SrCaO2 (R-3m) was studied in HSE, where its calculated band gap equals 4.9 eV.
ordered Sc$_{0.5}$In$_{0.25}$Al$_{0.25}$N (R3m, no. 160) (under biaxial strain of +2.25% in the (0001) plane, other dimensions fixed) was studied in GGA-PBEsol, where its calculated band gap equals 0.9 eV.
In the lab, PbSe (halite, Fm-3m) shows a band gap of 0.26 eV (298 K). PbSe (P3m1) was studied in r2SCANh, where its calculated band gap equals 0.7 eV.
Within HSE, SnCuNa$_{2}$Cl$_{6}$ (R3, no. 146) is found to have a calculated band gap of 0.0 eV.
Al$_{2}$MoTa$_{3}$C$_{2}$ (P3m1, no. 156) was studied in GGA-PBEsol, where its calculated band gap equals 0.0 eV.
Experimentally, unstrained TiSe2 (1T, normal state (1x1x1), P-3m1) has a band gap of 0.07 eV (300 K, earlier equilibrium experiments). TiSe$_{2}$ (Pbcn, no. 60) ((001) plane strained biaxially by -2.4%) was studied in GGA-PBEsol, where its calculated band gap equals 0.0 eV.
Within HSE12s, HgSnSrO$_{2}$Br$_{2}$ (Cm, no. 8) is found to have a calculated band gap of 3.1 eV.
Within TPSS, Bi$_{5}$SbWO$_{12}$ (P1, no. 1) is found to have a calculated band gap of 2.2 eV.
AuCa$_{2}$P (R3m, no. 160) was studied in HSE, where its calculated band gap equals 0.8 eV.
Within GW (G₀W₀@r2SCAN), BrF5 (Cmc21) is found to have a calculated band gap of 7.5 eV.
ordered Zn$_{0.75}$Hg$_{0.25}$S (P$\bar{4}$3m, no. 215) was studied in ωB97X, where its calculated band gap equals 6.9 eV.
Zn$_{2}$ZrSi (P4/mmm, no. 123) (constrained to the TiZn$_{2}$Si lattice) was studied in HSE, where its calculated band gap equals 0.0 eV.
Y4Te3SeS3 (C2) was studied in DFT-LDA, where its calculated band gap equals 1.4 eV.
Within MS0, NiLa$_{2}$ (I4/mcm, no. 140) is found to have a calculated band gap of 0.0 eV.
Experimentally, Ba2ZrTiO6 (alloy, Pm-3m) has a band gap of 3.3 eV (diffuse reflectance). Ba2ZrTiO6 (Fm-3m) was studied in LC-ωPBE, where its calculated band gap equals 9.2 eV.
Experiment gives BN (hexagonal, P63/mmc) at ambient pressure a band gap of 6.4 eV (approximate). h-BN (P63/mmc) (at 6 GPa) was studied in DD-RSH-CAM, where its calculated band gap equals 6.4 eV.